{"compound": "GaGe2PtSr2", "space_group": "P3m1", "system": "wavelength: 633, thickness: 10", "method": "r2SCAN+rVV10", "b* (yellowness/blueness)": 2, "chroma C*": 4, "flat-surface absorptance averaged over the solar spectrum [%]": 51, "visible light transmittance of a film 10 nm thick [%]": 37, "spectral bandwidth of optical hyperbolicity [eV]": 0.07, "difference in %R between polarizations (λ = 633 nm) [points]": 14}
{"compound": "MgHfBi", "space_group": "I4/mmm", "method": "r2SCAN", "rms Fermi velocity [10⁵ m/s]": 6.73, "intermediate plasma frequency ω_p normalized to the smallest ω_p": 4.7}
{"compound": "AlLiSe2", "space_group": "I-42d", "method": "HSE06", "calculated band gap [eV]": 3.97, "experiment": "AlLiSe2 (Pna21): band gap 3.6 eV (powder, optical band gap)"}
{"compound": "Na2Au", "space_group": "I4/mcm", "method": "r2SCAN", "spectral bandwidth of optical hyperbolicity [eV]": 0.00, "chroma C*": 10, "L*": 90, "a* value": -1, "b* (yellowness/blueness)": 10, "lowest principal plasma energy [eV]": 4.35}